r²SCAN+D3(BJ) gives orthorhombic ordered TiBr2.5Cl0.5 [Amm2] a volume of 28 Å^3/atom.
PET-OMat-S (machine-learned potential) gives cubic ZnGa2Se4 [Fd-3m] (-3% uniaxial strain along [110]) a volume of 23 Å^3/atom.
PET-OMat-S (machine-learned potential) predicts that Cu4Si [I4/m] (+1% uniaxial strain along [110]) has a volume of 12 Å^3/atom.
PET-OMat-S (machine-learned potential) gives hexagonal FeNi7 [P-6m2] a volume of 11 Å^3/atom.
HSE06 predicts that orthorhombic Zr2Ti2Zn [Cmmm] has a volume of 19 Å^3/atom.
HSE06 gives HfV2WO10 [P4] a volume of 13 Å^3/atom.
LDA predicts that tetragonal NbNi2 [I4/mmm] has a volume of 12 Å^3/atom.
r²SCAN predicts that NiCu4Al2 [R-3m] (+0.8% uniaxial strain along [11-20]) has a volume of 12 Å^3/atom.
PBEsol gives cubic Laves phase CaPd2 a volume of 18 Å^3/atom.
rVV10 gives CO2-III [Cmce] (at 8 GPa) a volume of 10 Å^3/atom. Experiment gives CO2 (Pa-3) at ambient pressure a volume of 14.82 Å³/atom (150 K, diffraction).
spline MEAM (force field) gives Si [Ia-3] (-1.5% uniaxial strain along [110]) a volume of 17 Å^3/atom. In experiments on unstrained Si (Ia-3), the volume is 18.26 Å³/atom (diffraction).
PBEsol predicts that La2Zn6SiGe [Amm2] has a volume of 18 Å^3/atom.
r²SCAN gives monoclinic BaAl2ZrO6 [P21/c] (at 2.5 GPa) a volume of 13 Å^3/atom.
SevenNet-0 (machine-learned potential) gives trigonal Na2TiN2 [P-3m1] (remark: doubtful: it relaxed to a cell whose proportions differ from the given one's by over 8%) a volume of 16 Å^3/atom.
PBEsol predicts that hexagonal CsScS2 [P63/mmc] (at 1 GPa) has a volume of 24 Å^3/atom.
PET-OMAD-S (machine-learned potential) gives monoclinic HfTiCSi [Pm] a volume of 14 Å^3/atom.